Simulation summary

With r²SCAN+U, we obtain for LiY2CrO6 in P21/c a shortest Cr–O distance of 1.83 Å, a shortest Li–O distance of 2.00 Å and a shortest Y–O distance of 2.23 Å.
With r²SCAN, we obtain for YBC in C2/m a mean Bader charge on yttrium atoms of 1.89 e, a mean Bader charge on boron atoms of 0.54 e and a mean Bader charge on carbon atoms of -2.44 e.
Calculations on C24H18BrCo2KO8 in P-1 with r²SCAN+rVV10 yield a modulus of the cobalt nuclear quadrupole coupling e²Qq/h of 154 MHz, a highest pure quadrupole resonance frequency of cobalt of 33.0 MHz, an electric field gradient (EFG) Vzz at bromine nuclei of 3.04 ×10²¹ V/m², a (Vxx − Vyy)/Vzz at the Br site of 0.98, a modulus of the bromine nuclear quadrupole coupling e²Qq/h of 22.7 MHz and a highest pure quadrupole resonance frequency of bromine of 13.0 MHz.
With r²SCAN, we obtain for Ga2ZrSc2 in P4/mbm a wavelength at the reflectance minimum of 480 nm and a reflectivity at the dip wavelength of 39 %.
With r²SCAN+rVV10, we obtain for SnSb2Te4 in R-3m a formation energy relative to the convex hull of 1 meV atom⁻¹, a cohesive energy Ec of 2.90 eV/atom, a density ρ of 6.37 g/cm^3 and a formation enthalpy with spin-orbit coupling of -0.166 eV/atom. Experiment gives it a density of 6.493 g/cm³ (trigonal, calculated from lattice parameters) and a formation enthalpy of -143.6 kJ/mol (powder, 298 K, EMF of concentration cells).
Calculations on zinc oxide in Pnma with r²SCAN yield a Zn 3d electron count per atom (filled states) of 9.9, a Zn 3d-band center vs. VBM (occupied states) of -4.66 eV, an O 2p electron count per atom (filled states) of 5.4 and an O 2p-band center vs. VBM (occupied states) of -3.07 eV.
With r²SCAN, we obtain for FeMnCr in I4mm a L* (CIELAB colour) of 78, a color coordinate a* of 1, a CIELAB b* of 0.00 and a chroma in the CIE L*a*b* colour space of 1.
With r²SCAN, we obtain for CaAg2RhF8 in P2/m an Ag 4d contribution to N(EF) in states per eV per Ag atom of 0.61, a Ca 3d contribution to N(EF) in states per eV per Ca atom of 0.007, a Rh 4d contribution to N(EF) in states per eV per Rh atom of 1.16 and a F 2p contribution to N(EF) in states per eV per F atom of 0.12.
Calculations on In4AuIr in P4/mmm with r²SCAN yield a shear modulus μ of 29.0 GPa, a tensile modulus of 79.0 GPa, a Poisson's ratio ν of 0.36, a density ρ of 10.5 g/cm^3, a modulus of hydrostatic compression of 96.4 GPa and a universal elastic anisotropy index of 0.03.
With r²SCAN, we obtain for RuCoSc6 in I4/mmm a plasma frequency ωp of 2.55 eV, an rms Fermi velocity ⟨v_F²⟩^(1/2) of 2.86 ×10⁵ m/s, a ρλ of 24.2 ×10⁻¹⁶ Ω m², a minimum plasma energy ħω_p of 2.15 eV, an ωp,max of 2.72 eV and a figure of merit ρλ along the optimal transport axis of 21.6 ×10⁻¹⁶ Ω m².
With r²SCAN, we obtain for BiGdO3 in Cm a valence-band separation Ev1 − Ev2 within the VBM spin channel of 0.01 eV.
With r²SCAN+rVV10, we obtain for Be2PbTl2F8 in R-3m a conduction-band density-of-states effective mass of 4.2 mₑ, a NC (300 K) of 2.2e+20 cm⁻³, an energy separation between the two lowest conduction bands of 0.70 eV, a hole mass of 4.5 mₑ, a valence-band density-of-states effective mass of 14 mₑ and an effective density of states in the valence band at 300 K of 1.3e+21 cm⁻³.